DFT (r2SCAN) predicts that a 2D sheet of CoO2 (in-plane uniaxial ε = +3.2%, ⊥ shortest lattice translation) has an ionization energy of 8.1 eV.
SevenNet-0 (machine-learned potential) predicts that Ba3Cu3SiGe2 [R32] has a bulk modulus of 41 GPa.
HSE06@PBE predicts that LaYTaNbO8 [P2, no. 3] (+0.75% isotropic strain within the (001) plane) has a calculated smallest direct gap of 5.696 eV.
DFT (PBEsol) gives IrCoSi4 [R-3m, no. 166] (pressurized to 1.5 GPa) a calculated band gap of 0.0 eV.
PET-OMat-S+D3(BJ) (machine-learned potential) predicts that Sb2Se2Te [R3m, no. 160] (+2% isotropic strain within the (0001) plane) has an energy relative to the unstrained cell of 4.056 meV/atom and a mean in-plane stress, positive in tension of 1.097 GPa.
DFT (r2SCAN) predicts that KH2PO3Te [Cm, no. 8] (uniaxially strained by +2.4% along [010]) has a longest distance from H to its first shell of neighbours of 1.015 Å and a mean transverse strain of -0.728 %.
SCAN gives MnFeNi2 [Pmm2] (-1.2% uniaxial strain along [100]) (remark: doubtful: the result may owe much to the strain of another method's geometry) a density of states within about 0.4 eV of the Fermi level of 0.686 states/eV per atom, a spin polarisation near the Fermi level of -28.82 % and a largest spin moment on one atom of 3.417 μB.
r²SCAN+rVV10 gives Cu2SnGeO4 [Cm] (remark: doubtful: it includes the strain energy of another functional's geometry) a formation energy of -0.9 eV per atom.
DFT (PBE) gives SrCaNb2O6 [P4/mmm, no. 123] a lattice constant a of 4.042 Å, a lattice constant c of 8.083 Å, a density of 5.149 g/cm³ and a mean distance to the nearest neighbour of 2.182 Å.
DFT (PBE) gives Ge3Si3N8 [P-6, no. 174] (uniaxially strained by -3% along [11-20]) a calculated band gap of 3.3 eV.
DFT (r2SCAN) gives defect stannite ZnIn2Se4 [I-42m] a volume of 28 Å³ per atom. Measurements on ZnIn2Se4 (I-4) find a volume of 26.60 Å³/atom (diffraction).
MS2 gives a 2D sheet of Zr2Se3S a calculated smallest direct gap of 0.886 eV.